Calculated properties

antiperovskite Sc3AlC [Pm-3m] by DFT-r2SCAN -> minimum plasma frequency over all directions 0.88 eV, free-carrier plasma frequency along the direction where it is highest 0.88 eV, root mean square Fermi velocity 2.45 10⁵ m/s, ρ × λ 163.2 10⁻¹⁶ Ω m², ρλ along the best axis 163.2 10⁻¹⁶ Ω m², ρλ figure of merit along the least favorable axis 163.2 10⁻¹⁶ Ω m²
tetragonal HfSiS [No. 129] by r²SCAN+rVV10 -> V/N 16.5 Å³ per atom; vs observed: volume = 16.52 Å³/atom (diffraction)